Calculated properties

According to HISS, the tetragonal CrSi (110) surface (P4/nmm, tetragonal) (10.6-Å-thick slab) has a WF of 4.73 eV. In the lab, CrSi (P213) shows a work function of 3.47 eV (298 K). At the DFT (LDA) level, a freestanding sheet of monoclinic MoReS3Te (Pm, monoclinic) (5-layer) (remark: doubtful: the cells may differ in a second way, such as a distortion that only some of them made, so their differences needn't come from the stated change) shows a near-Fermi-level density of states (DOS, window half-width ≈ 0.2 eV) of 0.634 states/eV per atom. According to MS1, a neutral interstitial nitrogen atom in hexagonal Hf5NiSb3 (P63/mcm, hexagonal) (cell size N_atoms = 36) has a near-Fermi-level density of states (DOS, window half-width ≈ 0.4 eV) of 0.551 states/eV per atom. According to DFT-r2SCAN, orthorhombic RhPt5 (Cmmm, orthorhombic) has a formation enthalpy of -0.01 eV per atom. According to DFT-PBEsol, a neutral missing antimony atom in monoclinic ordered InP0.6Sb0.4 (C2, monoclinic) (vs. pure elements, 30 atoms/cell) has a defect formation energy of 2.32 eV. According to DFT-HSE06, a neutral Ta-on-Ni antisite in Ta3Ni2 (I4/mmm) (25-atom cell) has a near-Fermi-level density of states (DOS, window half-width ≈ 0.4 eV) of 0.631 states/eV per atom. According to rMS-RPBEl, a neutral missing gallium atom (site 1 of 5) in monoclinic Ga5AlN6 (Pm, monoclinic) (vs. pure elements, 24 atoms/cell) (remark: doubtful: it includes the strain energy of another functional's geometry) has a defect formation energy of 6.38 eV. At the PET-MAD-S 1.6 (machine-learned potential) level, orthorhombic CsSnF3 (Pnma, orthorhombic) shows a G_VRH of 9.10 GPa, an E_VRH of 23.59 GPa, a Hill-averaged Poisson ratio of 0.296, an aggregate compressional wave velocity V_P of 2.601 km/s, an aggregate shear-wave velocity V_S of 1.399 km/s and a Debye temperature (elastic) of 165.8 K. At the HISS level, the tetragonal GdFe2B2 (100) surface (I4/mmm, tetragonal) (7.2-Å-thick slab) shows a WF of 4.19 eV. According to DFT-PBEsol, the (010) surface of RbNa5As2 (Immm) (8.9 Å film) has a calculated smallest direct gap of 0.204 eV. At the DFT-r2SCAN level, Sb substituting for Te in CsAcTe2 (R-3m) (25% Sb) (remark: doubtful: the cells may be in different spin or electronic states, so their differences needn't come from the stated change) shows a calculated largest energy gap near the Fermi level of 0.963 eV and a calculated HOMO-LUMO gap of 0.000 eV. At the DD-r2SCANH level, the neutral sodium self-interstitial in tetragonal Na4UO5 (I4/m, tetragonal) (cell size N_atoms = 40) shows a calculated HOMO-LUMO gap of 0.000 eV, a net spin magnetisation per cell of 1 μB and a maximum spin magnetic moment on a single atom of 0.227 μB. At the DFT (LDA) level, rhombohedral GeP (R-3m, rhombohedral) shows a near-Fermi-level density of states (DOS, window half-width ≈ 0.4 eV) of 0.075 states/eV per atom. According to PET-OMat-S (machine-learned potential), the tetragonal ordered Hf2Ge0.5Si0.5 (100) surface (I422, tetragonal) (6.5-Å-thick slab) has a surface energy of 2.28 J/m^2. At the r2SCAN+rVV10 level, elpasolite Rb2NaCrF6 shows an atomic volume of 14.5 Å3/atom. Experiment gives it a volume of 14.91 Å³/atom (diffraction). According to r2SCAN+D3(BJ), a freestanding sheet of monoclinic IrSnS4 (P2/m, monoclinic) (number of layers: 1) has a cleavage energy of 0.56 J/m^2. At the DFT-PBEsol level, aluminum at the cobalt position in tetragonal MnFe2Co2Ni7 (P4/mmm, tetragonal) (1 of 8 replaced) shows a ΔE_sub of -1.12 eV. According to DFT (LDA), selenium at the phosphorus position in orthorhombic CuPS (Pnma, orthorhombic) (1 of 8 replaced) has a near-Fermi-level density of states (DOS, window half-width ≈ 0.4 eV) of 0.178 states/eV per atom. At the DFT-r2SCAN level, a neutral Pt vacancy in Fe2PtNi (I4/mmm) (32-atom cell) shows an average nearest-neighbor outward relaxation at the defect site of -0.055 Å and a largest displacement magnitude among host-lattice atoms of 0.067 Å. At the DFT-PBEsol level, a neutral Cs vacancy (next to 2 Br and 4 Cl) in Cs4Cl3Br (I4/mmm) (32-atom cell, from the pure elements) shows a defect formation energy of 5.03 eV. At the HISS level, a neutral Ge vacancy (next to 2 Si and 2 Sn) in SnSi3CGe3 (Pmm2) (32-atom cell) shows a near-Fermi-level density of states (DOS, window half-width ≈ 0.4 eV) of 0.123 states/eV per atom. At the MS-B86bl level, A15 Nb3Sn (Pm-3n, cubic) shows a near-Fermi-level density of states (DOS, window half-width ≈ 0.4 eV) of 1.113 states/eV per atom. At the DFT-r2SCAN level, cubic Mg3CdTa4Cu16 (P-43m, cubic) shows a formation enthalpy of 0.11 eV per atom. At the DFT-PBEsol level, the monoclinic Rb2HOCl (010) surface (P21/m, monoclinic) (4.4-Å-thick slab) shows a surface energy of 0.23 J/m^2. At the DFT-PBEsol level, triclinic ordered Rb0.5K0.5Cl2 (P-1, triclinic) (remark: doubtful) shows an effective mass of electrons of 1.28 m_0. According to N12, monoclinic Sc2S3 (C2/c, monoclinic) has a calculated bandgap energy of 1.07 eV. Experiment gives Sc2S3 (Fddd) a band gap of 2.78 eV. According to N12, the rhombohedral ZnAlAsS (11-20) surface (R3m, rhombohedral) (9.8-Å-thick slab) has an ionization energy of 5.29 eV. At the DFT-HSE06 level, a neutral missing aluminum atom (next to 6 Al, 3 Cu and 3 Ni) in rhombohedral Ni2CuAl2 (R3m, rhombohedral) (vs. pure elements, 35 atoms/cell) (remark: doubtful: it includes the strain energy of another functional's geometry) shows a defect formation energy of 1.28 eV. At the DFT-HSE06 level, a neutral missing vanadium atom (16-fold site) in rhombohedral Ti2V11 (R-3m, rhombohedral) (V-rich case, periodic cell with 52 atoms) (remark: doubtful: it includes the strain energy of another functional's geometry) shows a defect formation energy of 5.12 eV. At the DFT (LDA) level, a (001)-oriented slab of Mo2Pd3 (roughly 10 Å in thickness, a {100} face of the cubic parent, outermost palladium substituted with nickel) shows a WF of 4.63 eV. At the DFT (LDA) level, a neutral missing zinc atom (next to 4 S) in rhombohedral CdZn2S2Se (R3m, rhombohedral) (vs. pure elements, 24 atoms/cell) shows a defect formation energy of 3.48 eV. At the optPBE-vdW level, the hexagonal SrGa5 (10-10) surface (P6/mmm, hexagonal) (11.8-Å-thick slab) (remark: doubtful: it includes the strain energy of another functional's geometry) shows a surface energy of 0.71 J/m^2.